First-principles data

crystal; symmetry; system; functional; remark; result; experimental value
BNiTe3; P-3; no spin; r²SCAN+rVV10; -; enthalpy of formation -0.10 eV per atom; -
GaLiN2Zn; P6_3mc; -; r²SCAN; -; "shear modulus 72 GPa; Young's modulus (Y) 174 GPa"; -
B4BeNb2SiV5 (102); P4/mcc; -; r²SCAN; -; γ_surf 3.20 J/m²; -
Cr4Te5; I4/m; -; r²SCAN; -; bulk elastic modulus 53 GPa; -
Al3Ge2Sr; P-3m1; -; r²SCAN; -; "density 3.91 g/cm³; E_coh 3.75 eV per atom; D(E_F) 0.146 per eV per atom"; -
As2SeSn4; P-3m1; -; r²SCAN+rVV10; -; enthalpy of formation -0.17 eV per atom; -
Cu3PdO4; Pmmm; -; r²SCAN+U; -; "highest magnetic moment on any atom 0.63 μB; saturation magnetisation μ_0M_s 0.00 T; abs(P(E_F)) 0.00 %; min(E_non-FM) − E_FM -21 meV per magnetic atom"; -
Mn2Hf3MoN3; P4/nmm; -; r²SCAN; -; "shear modulus 147 GPa; Young's modulus (Y) 356 GPa"; -
Hg4InSbSe4; R3m; start: HSE06; G0W0@HSE06 with spin-orbit coupling; -; "energy margin of the class assignment at the G0W0 level 0.30 eV; signed inversion gap at the G0W0 level (negative when bands are inverted) -0.30 eV; lasting inversion energy from one-shot GW -0.30 eV"; -
Y2AgIn2; P21/m; -; r²SCAN; -; "density 6.71 g/cm³; energy above the lowest-energy combination of other phases 15 meV/atom; E_coh 3.72 eV per atom; D(E_F) 0.52 per eV per atom"; -
BeHgTe2 (001); P4_2/m; -; r²SCAN+rVV10; -; γ_surf 0.34 J/m²; -
LiTe4Ti2; R-3m; -; r²SCAN+rVV10; the magnetic order is undecided; "highest magnetic moment on any atom 0.66 μB; saturation magnetisation μ_0M_s 0.06 T; abs(P(E_F)) 99 %; min(E_non-FM) − E_FM 4 meV per magnetic atom"; -
CCr3Mn3; Fd-3m; -; r²SCAN; -; magnetic moment 0.16 μB/atom; -
CoGeY; Pnma; -; r²SCAN; -; calculated electronic band gap 0.00 eV; band gap 0 eV (a metal, no gap)
MoNi4P; Cmcm; -; r²SCAN; -; "density 8.78 g/cm³; energy above the lowest-energy combination of other phases 78 meV/atom; E_coh 4.84 eV per atom; D(E_F) 0.99 per eV per atom"; -
AlCrFeScTe6; P-31c; -; r²SCAN+rVV10; -; "density 5.98 g/cm³; energy above the lowest-energy combination of other phases 109 meV/atom; E_coh 3.69 eV per atom; D(E_F) 0.15 per eV per atom"; -
Zr2TiO6; P212121; -; r²SCAN; -; enthalpy of formation -3.56 eV per atom; -
MoSi2Ti; Pnma; -; r²SCAN; -; enthalpy of formation -0.57 eV per atom; -
Ag2ZnCoS3; Cc; -; HSE06+D3; -; volume 19.2 Å³ per atom; -
O7Si2Ti2; Fdd2; u: 5.7, double counting: following, bands: r2scan, kelvin: 600; r²SCAN+DMFT at 600 K with U = 5.7 eV, paramagnetic; -; "calculated paramagnetic-phase band gap from dynamical mean-field theory 2.1 eV; DMFT long-time local moment along one axis in the paramagnetic state, maximum over sites 0.98 μB; largest DMFT instantaneous on-site magnetic moment (z component) 1.29 μB"; -
AlN3Ti2; Cmcm; -; r²SCAN; -; enthalpy of formation -1.67 eV per atom; -
SrSnNbN3; Pna21; -; r²SCAN; -; enthalpy of formation -0.78 eV per atom; -
Sr6CoRh3; P63/mcm; double counting: fixed, bands: pbesol, kelvin: 600; PBEsol+DMFT at 600 K with a fixed double counting, paramagnetic; -; "calculated paramagnetic-phase band gap from dynamical mean-field theory 0.0 eV; DMFT mass renormalization 2.02; electronic specific heat coefficient γ per formula unit from dynamical mean-field theory 79.6 mJ/(mol K²); DMFT long-time local moment along one axis in the paramagnetic state, maximum over sites 1.43 μB; largest DMFT instantaneous on-site magnetic moment (z component) 1.77 μB"; -
Mn4OsTc3 (20-1); Pm; -; r²SCAN; -; γ_surf 2.35 J/m²; -